Calculated properties

zincblende zinc sulfide, Co-on-Zn substitution, doped with 12.5% cobalt by r2SCAN+rVV10 → calculated largest energy gap near the Fermi level 1.503 eV, calculated E_LUMO − E_HOMO 1.503 eV [experiment: undoped ZnS (sphalerite, F-43m): band gap 3.6 eV]
BiS2 (bismuth disulfide) (space group C2/m) by HSE06+D3(BJ) → calculated largest energy gap near the Fermi level 1.710 eV, calculated E_LUMO − E_HOMO 1.710 eV [experiment: optical gap 1.1 eV (at an unstated temperature, by UV-Vis-NIR spectroscopy)]
RbBaRhF6 (space group F-43m), Cl-on-F substitution, doped with 16.7% chlorine by HSE12 → calculated largest energy gap near the Fermi level 4.768 eV, calculated E_LUMO − E_HOMO 4.768 eV
Mg2Mo3O8 (space group P63mc) by HISS (remark: doubtful: a label or description may not fit the structure that was computed) → calculated largest energy gap near the Fermi level 2.481 eV, calculated E_LUMO − E_HOMO 2.481 eV
GaAl2BP4 (space group P3m1), Zn-on-B substitution, on 1 of 4 sublattice sites by DFT-LDA → calculated largest energy gap near the Fermi level 0.397 eV, calculated E_LUMO − E_HOMO 0.000 eV
Ga2AsSb (space group P1), Te-on-Sb substitution (site 3 of 4), on 1 of 8 sublattice sites by HSE → calculated largest energy gap near the Fermi level 0.547 eV, calculated E_LUMO − E_HOMO 0.000 eV [experiment: undoped GaAs0.5Sb0.5 (alloy, F-43m): band gap 0.81 eV]
Ca2SnO4 (calcium orthostannate) (space group Pbam), Sr-on-Ca substitution, on 1 of 8 sublattice sites by MS1 → calculated largest energy gap near the Fermi level 3.387 eV, calculated E_LUMO − E_HOMO 3.387 eV [experiment: undoped Ca2SnO4 (Pbam): band gap 5.05 eV]
AgAlO2 (silver aluminate) (space group P63/mmc) by HSE → calculated largest energy gap near the Fermi level 2.925 eV, calculated E_LUMO − E_HOMO 2.925 eV [experiment: AgAlO2 (β, cristobalite type): band gap 2.83 eV]
RaCuB2O5 (space group C2), Fe-on-Cu substitution, on 1 of 6 sublattice sites by HSE (remark: doubtful) → calculated largest energy gap near the Fermi level 1.915 eV
Sn3S4Se2, neutral Sn monovacancy in a sheet, 36-atom supercell by HSE → calculated largest energy gap near the Fermi level 1.586 eV, calculated E_LUMO − E_HOMO 1.586 eV
Ga4Al2N5P (space group R3), As-on-N substitution (site 3 of 3), on 1 of 10 sublattice sites by DFT-LDA → calculated largest energy gap near the Fermi level 0.612 eV, calculated E_LUMO − E_HOMO 0.612 eV
HgZnTe2 (space group Pmn21), Sb-on-Te substitution (next to 3 Hg and 1 Zn), on 1 of 16 sublattice sites by r²SCAN → calculated largest energy gap near the Fermi level 0.396 eV, calculated E_LUMO − E_HOMO 0.000 eV